Crystal, Symmetry, System, Method, Volume per atom [Å³/atom], measured
TaSe2, #194, biaxially strained by +1.5% in the (0001) plane, optB88-vdW, 23.6, unstrained TaSe2 (P63/mmc): volume 21.58 Å³/atom (diffraction)
FeSi2, #123, -1.5% axial strain in the [100] direction, PET-OMat-S (machine-learned potential), 12.4, unstrained FeSi2 (P4/mmm): volume 12.88 Å³/atom (diffraction)